Calculated properties

orthorhombic Ba2LaNbO6 (Amm2), under 7.5 GPa; PBEsol; calculated minimum vertical band gap 1.266 eV
TaBiS5 (Pm); HSE06 (remark: doubtful: the gap is so narrow that the bands may be crossed or inverted); calculated minimum vertical band gap 0.112 eV
rhombohedral ordered Sn1.5Ge1.5N4 (R3), biaxially strained by -0.8% in the (0001) plane; PBEsol; calculated minimum vertical band gap 0.818 eV
zinc-blende AlAs, biaxially strained by +2% in the (111) plane, cell otherwise fixed; GW (G0W0@PBE); calculated minimum vertical band gap 2.274 eV [expt.: unstrained AlAs (F-43m): smallest direct gap 3.0 eV (approximate)]
rhombohedral HfSi2N4 (R3m), biaxially strained by -3% in the (11-20) plane, cell otherwise fixed; HSE06@PBE; calculated minimum vertical band gap 3.611 eV
rhombohedral GeC (R-3m), under 6 GPa; LDA (remark: doubtful: the gap is so narrow that the bands may be crossed or inverted); calculated minimum vertical band gap 0.299 eV
tetragonal Pb4SnS3Te2 (I4mm), biaxially strained by +3% in the (001) plane; PBE (remark: doubtful: the gap is so narrow that the bands may be crossed or inverted); calculated minimum vertical band gap 0.123 eV
trigonal TiSiO4 (P-3m1); PBEsol+U; calculated minimum vertical band gap 3.513 eV
trigonal Ge2SbAsTe5 (P3m1), -0.8% [1-100] uniaxial strain; rev-vdW-DF2; calculated minimum vertical band gap 0.237 eV
tetragonal ZrO2 (P4_2/nmc); BLYP; calculated minimum vertical band gap 3.949 eV [expt.: ZrO2 (tetragonal, P42/nmc): smallest direct gap 5.87 eV (film, nanostructure, 5 nm layers in Al2O3 nanolaminate, Al2O3 absorption subtracted, optical transmission and reflection)]
Ba2CaMoO6 (Fm-3m); r2SCAN; calculated minimum vertical band gap 2.542 eV
w-BN (P63mc), -2.4% uniaxial strain along [11-20]; GFN1-xTB (tight binding); calculated minimum vertical band gap 9.432 eV [expt.: BN (hexagonal layered, P63/mmc): smallest direct gap 6.36 eV (film, 300 K, photocurrent excitation spectroscopy)]